Calculated properties

Compound, Space group, System, experimental value, Method, Remark, Result
thallous selenide, "P-3m1, #164", keeping the In2Se lattice, -, SevenNet-0 (machine-learned potential), -, lowest optical phonon at the zone centre (negative if imaginary) 50.99 cm⁻¹
TiMnPt2, I4/mmm, -, -, r²SCAN, -, density of states within about 0.4 eV of the Fermi level 0.658 states/eV per atom; spin polarisation near the Fermi level -41.88 %; highest zone-centre vibration of the computed cell 284.0 cm⁻¹; largest spin moment on one atom 3.979 μB
Mo2WNb, "Imm2, #44", -, -, PBEsol, -, "density of states within about 0.2 eV of the Fermi level 0.465 states/eV per atom; mean Fermi velocity 7.456 10⁵ m/s; shear modulus (Hill average) 118.2 GPa; Young's modulus (Hill average) 308.9 GPa; Drude plasma energy (mean over directions) 7.504 eV; resistivity times mean free path, ρλ (mean over directions) 7.911 10⁻¹⁶ Ω m²"
Ga2In2N3Sb, "R3m, #160", external pressure of 4 GPa, -, PBEsol, without LO-TO splitting, top optical phonon 639 cm-1
AlAuTi, "F-43m, #216", -, -, PBEsol+DMFT, -, largest lasting moment of a d shell in the paramagnet 0.004 μB; largest instantaneous moment of a d shell 1.638 μB
lutetium monoxide, "P63/mmc, #194", -, -, LAK, -, volume 13.5 Å³/atom
Ga3InP2Sb2, "C2, #5", -, -, PBEsol, -, energy of formation -0.20 eV/atom
SrCaHf3O8, Cm, -, -, PBEsol, -, mean electron mass 1.04 m_e
Al2InPAs2, "I-4m2, #119", external pressure of 3 GPa, -, HSE06, -, computed band gap 1.98 eV
CrRh4CuGa2, P4/mmm, at 2.5 GPa, -, r²SCAN, -, computed band gap 0.00 eV
AgIn2Y3, "P-3m1, #164", -, -, PET-OMAD-S (machine-learned potential), -, volume 24.8 Å³/atom
HfSeH2, "Pmn21, #31", -1% axial strain in the [100] direction, -, r²SCAN, -, lattice constant a 3.451 Å; lattice constant b 5.003 Å; lattice constant c 5.509 Å; density 9.059 g/cm³; mean distance to the nearest neighbour 2.132 Å; shortest distance from H to its first shell of neighbours 1.995 Å
AlGa5P4Sb2, "Pmm2, #25", -, -, r²SCAN, -, hole mass (harmonic mean over directions) 0.245 m_e
ZrHfCN, "I41md, #109", -, -, HISS, -, volume 12.1 Å³/atom
B19 AuTi martensite, -, under biaxial strain of -2% in the (100) plane, "AuTi (Pmma): a = 4.6, b = 2.93, c = 4.85 Å (powder, X-ray diffraction, on the paper's own axes)", r²SCAN, -, lattice constant a 4.670 Å; lattice constant b 2.902 Å; lattice constant c 4.842 Å; density 12.39 g/cm³; mean distance to the nearest neighbour 2.806 Å; shortest distance from Ti to its first shell of neighbours 2.806 Å
Ga5Rh4Ru, "P4/mmm, #123", -, -, PBEsol+SOC, -, density of states within about 0.2 eV of the Fermi level 0.277 states/eV per atom